Calculated properties

DFT-r2SCAN gives trigonal Hf2N2Se (P-3m1) (at 300 kelvin) a κL of 15 W/(m K), an isotopically pure κph of 17 W/(m K), a phonon thermal conductivity κph in grains of size 100 nm of 11 W/(m K), a lattice contribution to the thermal diffusivity of 6.9 mm²/s, a CV per unit volume of 2.22 MJ/(m³ K) and a heat-capacity-weighted anharmonic linewidth (% of frequency) of 0.66.
r2SCAN+rVV10 predicts that tetragonal CaIn2Te4 (I422) (at 300 kelvin) has a κL of 0.63 W/(m K), an isotopically pure κph of 0.63 W/(m K), a phonon thermal conductivity κph in grains of size 100 nm of 0.56 W/(m K), a lattice contribution to the thermal diffusivity of 0.52 mm²/s, a CV per unit volume of 1.20 MJ/(m³ K) and a heat-capacity-weighted anharmonic linewidth (% of frequency) of 7.9.
DFT-r2SCAN predicts that cubic Mg6ZrO8 (Fm-3m) (at 300 kelvin) has a κL of 8.7 W/(m K), an isotopically pure κph of 8.8 W/(m K), a phonon thermal conductivity κph in grains of size 100 nm of 5.6 W/(m K), a lattice contribution to the thermal diffusivity of 2.9 mm²/s, a CV per unit volume of 3.01 MJ/(m³ K) and a heat-capacity-weighted anharmonic linewidth (% of frequency) of 2.6.
r2SCAN+rVV10 predicts that ZnSnAs2 (R3m) (at 300 K) has an a-axis lattice thermal conductivity of 18 W/(m K), a b-direction phonon thermal conductivity kph of 18 W/(m K) and a κL along c of 10 W/(m K). Experiment gives ZnSnAs2 (I-42d) a thermal conductivity of 5.6 W/(m K) (polycrystal, 300 K, flash thermal diffusivity). Experiment gives ZnSnAs2 (chalcopyrite, I-42d) a thermal conductivity of 15 W/(m K) (300 K).